First-principles data

Q: What does HSE03 give for Zr6Ag3Al2In in Cmmm, no. 65?
A: The calculated energy gap is 0.0 eV.

Q: What does AM05 give for Tl2HSBr in P21/m?
A: The calculated energy gap is 1.8 eV.

Q: What does HSE06 hybrid DFT give for TiNiAs in P63/mmc (on the lattice of HfNiAs)?
A: The calculated energy gap is 0.0 eV.

Task: estimate the DFT (PBEsol) result for CaLaAgSeTe2 in Cmcm, no. 63.
Answer: calculated energy gap 0.9 eV

Q: What does evGW0@r²SCAN give for CdMg2S2Se in R3m (at 4 GPa)?
A: The calculated energy gap is 3.3 eV.

Q: What does HSE06 hybrid DFT give for ordered Cd0.875Zn0.125Se in P3m1, no. 156?
A: The calculated energy gap is 1.6 eV.

Q: What does QSGW give for ZnAl2HfO6 in R3, no. 146?
A: The calculated energy gap is 7.5 eV.

Task: estimate the HSE06 hybrid DFT result for Li2PtO3 in C2/m, no. 12 (under 15 GPa).
Answer: calculated energy gap 4.0 eV
Measurements on Li2PtO3 (C2/m) at ambient pressure find a band gap of 2.3 eV (UV-visible reflectance).

Task: estimate the r²SCAN+SOC result for Tl3VSe2S2 in Fmm2, no. 42.
Answer: calculated energy gap 1.6 eV

Q: What does HSE06 hybrid DFT give for Ag2LiAsSe4 in I-4?
A: The calculated energy gap is 1.4 eV.

Q: What does HSE06 hybrid DFT give for ZnHgS2 in Pmn21 (+1.5% biaxial strain in the (001) plane, other dimensions held)?
A: The calculated energy gap is 1.4 eV.

Q: What does r2SCAN meta-GGA give for half-Heusler ScPtSb in F-43m, no. 216?
A: The calculated energy gap is 0.8 eV.

Task: estimate the SCAN0 result for MgBi4O8 in P-1.
Answer: calculated energy gap 2.6 eV

Task: estimate the rMS-RPBEl result for ScBiS2 in C2/c, no. 15 (uniaxial strain ε = -1.6% along [010]).
Answer: calculated energy gap 0.0 eV

Q: What does DFT (PBEsol) give for gamma-MoC in P-6m2, no. 187 (biaxially strained by +3% in the (10-10) plane, cell otherwise fixed)?
A: The calculated energy gap is 0.0 eV.
Experimentally, unstrained MoC (NaCl type, Fm-3m) has a band gap of 0 eV (a metal, no gap).

Q: What does PBE0-1/3 give for CaIrO3-type MgSiO3?
A: The calculated energy gap is 8.7 eV.
Experimentally, MgSiO3 (enstatite, Pbca) has a band gap of 8.8 eV (300 K, normal-incidence specular reflectance).